## orthorhombic silver hexathiohypodiphosphate (Ag₂PS₃) in Imm2, #44
r2SCAN results
mean atomic volume: 21.4 Å3/atom
measured: Ag2PS3 (P212121): volume = 20.21 Å³/atom (diffraction)

## tetragonal Ti₂CuPb in P4/mmm, #123
HSE06 results
calculated E_gap: 0.00 eV

## Ti2Al in P63/mmc
vdW-DF3-opt2 results
E_f: -0.32 eV atom⁻¹

## TaNbSi2C4 in P3m1, -1.5% biaxial strain in the (10-10) plane
TM results
mean atomic volume: 11.9 Å3/atom

## LiAuF4 in C2/m
optB88-vdW results
calculated E_gap: 2.03 eV

## monoclinic NaHfZrN₃ in C2/m, #12
r2SCAN+D3(BJ)-ATM results
remark: doubtful
conduction-band effective mass: 0.72 m_e

## orthorhombic TlIn₄Br₅ in Immm, #71
r2SCAN results
calculated E_gap: 1.56 eV

## rhombohedral CaAgSeCl in R-3m, #166, (0001) plane strained biaxially by +3%, remaining dimensions unchanged
rVV10 results
lowest optical-branch frequency at the BZ center (negative for an imaginary mode): 41.64 cm-1

## cubic LiRh₂Ga in Fm-3m, #225
PBEsol results
mean atomic volume: 12.6 Å3/atom

## tetragonal MgB₂GeN₄ in I-42m, #121
PBEsol results
mean atomic volume: 8.5 Å3/atom

## rhombohedral CdZn₄O₅ in R3m, #160
revPBE0+SOC results
calculated direct gap E_g,dir: 2.452 eV

## cubic MgZrAuPd in F-43m, #216
PBEsol results
mean atomic volume: 17.7 Å3/atom

## trigonal ZrVBr₆ in P-31m, #162, 3 GPa
PBEsol+DMFT results
maximum PM-phase persistent d-shell moment: 2.896 μ_B
largest instantaneous d-shell moment m_inst: 3.043 μ_B

## BeNaAgSiSe4 in I-4, -2.4% uniaxial strain along [110]
PBEsol results
static dielectric constant: 9.6

## Zn3Al2Te6 in R3
MACE-MPA-0 (machine-learned potential) results
polycrystalline shear modulus in the Voigt-Reuss-Hill approximation: 17.93 GPa
Hill Young's modulus E_H: 45.65 GPa
elastic stiffness c11: 58.01 GPa
elastic stiffness c12: 24.91 GPa
elastic stiffness c13: 15.92 GPa
elastic stiffness c33: 72.50 GPa

## rhombohedral RbCeS₂ in R-3m, #166
B1WC results
total magnetic moment per atom: 0.25 μB/atom

## lithium niobate-type magnesium titanate, under biaxial strain of +1% in the (10-10) plane
r2SCAN results
mean atomic volume: 10.3 Å3/atom
measured: unstrained MgTiO3 (R-3): volume = 10.25 Å³/atom (diffraction)

## tetragonal SrHN in I4mm, #107
PBEsol results
E_f: -0.76 eV atom⁻¹

## Nb4TiMo3 in P4/mmm
r2SCAN+SOC results
calculated E_gap: 0.00 eV

## WPt5Al4 in P4/mmm
PBEsol results
bulk elastic modulus: 226 GPa

## monoclinic Sr₅S₄Se in C2/m, #12
PBEsol results
bulk elastic modulus: 51 GPa

## rhombohedral RbCu₄P₃ in R-3m, #166
r2SCAN+D3(BJ)-ATM results
mean atomic volume: 17.6 Å3/atom

## orthorhombic Mg₂ZnCu₂O₅ in Imm2, #44
r2SCAN results
E_f: -1.63 eV atom⁻¹

## Li2MgSnSe3S in P1
PET-OMAD-S (machine-learned potential) results
lowest optical-branch frequency at the BZ center (negative for an imaginary mode): 66.60 cm-1

## Cd2STe in Pmn21
PET-OMAD-S (machine-learned potential) results
mean atomic volume: 29.0 Å3/atom

## HfCrAg in P4/nmm
r2SCAN results
density of states within about 0.2 eV of the Fermi energy: 0.569 states/eV per atom

## orthorhombic Ba₂Cu₃S₅ in Cmmm, #65, under biaxial strain of +2% in the (001) plane
HISS results
remark: doubtful: it relaxed to a cell whose proportions differ from the given one's by over 8%
mean atomic volume: 25.6 Å3/atom

## Rb2CuBr3Cl in Amm2
r2SCAN+rVV10 results
remark: not the ground state
calculated E_gap: 0.54 eV

## orthorhombic TaNbF₈ in Cmmm, #65
HSE06+D3(BJ) results
remark: doubtful
harmonic mean of the directional hole effective masses: 8.271 m_e

## tetragonal barium orthosilicate (Ba₂SiO₄) in I4/mmm, #139
rMGGAC results
calculated E_gap: 3.54 eV

## trigonal Ga₂AlN₂As in P3m1, #156, keeping the Ga₂AlN₂P lattice
r2SCAN results
remark: without LO-TO splitting
highest phonon wavenumber at q = 0 (without LO–TO splitting): 669 cm-1

## cubic MnSnF₆ in Fm-3m, #225
HSE06 results
remark: not the ground state; doubtful: two programs disagree under PBEsol; without LO-TO splitting
highest phonon wavenumber at q = 0 (without LO–TO splitting): 630 cm-1